With r²SCANh, we obtain for orthorhombic BaSrI<sub>2</sub>Br<sub>2</sub> [#31] a calculated band gap of 4.63 eV.
With GGA-PBEsol, we obtain for rhombohedral Pd<sub>5</sub>Sn [#155] (on the lattice of Au5Sn) a calculated band gap of 0.00 eV.
With evGW0@PBEsol, we obtain for trigonal MgCd<sub>5</sub>S<sub>2</sub>Te<sub>4</sub> [#156] (at 3 GPa) a calculated band gap of 0.97 eV.
Calculations on rhombohedral SrLa<sub>2</sub>SnO<sub>6</sub> [#148] (-4.5% uniaxial strain along [11-20], other dimensions held) with HSE yield a calculated band gap of 5.61 eV.
Calculations on KAgSe [Cmcm] with HSE12s yield a calculated band gap of 2.53 eV.
With PBEsol+DMFT, we obtain for tetragonal MgMn<sub>2</sub>Au<sub>3</sub> [#123] (remark: not the ground state) a calculated band gap of 0.00 eV.
With HSEsol, we obtain for Y2ZrN3 [C2/m] a calculated band gap of 0.00 eV.
Calculations on tetragonal ordered AgSi<sub>0.5</sub>Sn<sub>0.5</sub> [#123] with r²SCAN yield a calculated band gap of 0.00 eV.
With DD-r²SCANH, we obtain for rhombohedral Ba<sub>3</sub>Lu<sub>4</sub>O<sub>9</sub> [#146] (+1.5% uniaxial strain along [1-100]) a calculated band gap of 6.02 eV. When unstrained Ba3Lu4O9 (R3) is measured, the band gap is 5.64 eV (powder, diffuse reflectance).
Calculations on WP2 [C2/m] (+1.5% uniaxial strain along [100]) with HSE yield a calculated band gap of 0.00 eV. Measurements on unstrained WP2 (Cmc21) find a band gap of 0 eV (a metal, no gap).
With RS-DDH, we obtain for MgIn2GeN4 [I-42m] (-0.5% biaxial strain in the (100) plane) a calculated band gap of 2.10 eV.
Calculations on tetragonal Ca<sub>2</sub>InSn [#123] with rVV10 yield a calculated band gap of 0.00 eV.
Calculations on tetragonal ordered Ge<sub>0.75</sub>Sn<sub>0.25</sub>Te [#121] with MGGAC yield a calculated band gap of 0.00 eV.
With HLE16, we obtain for wurtzite InN (+3% uniaxial strain along [1-100], other dimensions held) a calculated band gap of 0.45 eV. As measured, unstrained InN (P63mc) has a band gap of 0.7 eV (approximate).
With OFR2, we obtain for hexagonal SrGaSi [#187] a calculated band gap of 0.00 eV.
Calculations on tetragonal WCo<sub>4</sub>Al<sub>3</sub> [#139] with PBEsol+DMFT yield a calculated band gap of 0.00 eV.
Calculations on monoclinic AuPS<sub>2</sub> [#6] with optB88-vdW yield a calculated band gap of 0.45 eV.
With HSE, we obtain for monoclinic Sr<sub>3</sub>Zn<sub>2</sub>P<sub>4</sub> [#12] (on the lattice of Ba3Zn2P4) a calculated band gap of 0.50 eV.
Calculations on hexagonal ZnS [#186] with r²SCAN+D3(BJ) yield a calculated band gap of 2.78 eV. In the lab, ZnS (sphalerite, F-43m) shows a band gap of 3.6 eV.
Calculations on monoclinic CdN<sub>6</sub> [#5] (-2.4% uniaxial strain along [100]) with DD-r²SCANH yield a calculated band gap of 4.75 eV.
With GGA-PBEsol, we obtain for orthorhombic FrCs<sub>3</sub>Pt<sub>2</sub>H<sub>4</sub> [#38] a calculated band gap of 1.40 eV.
With WC, we obtain for rhombohedral Ga<sub>2</sub>Al<sub>3</sub>N<sub>3</sub>P<sub>2</sub> [#160] (at 5 GPa) a calculated band gap of 0.00 eV.
With HSE, we obtain for tetragonal B<sub>2</sub>AsN [#115] (at 4 GPa) a calculated band gap of 0.89 eV.
Calculations on trigonal Ge<sub>3</sub>Si<sub>2</sub>C [#156] (+2.4% biaxial strain in the (11-20) plane) with r²SCAN yield a calculated band gap of 0.00 eV.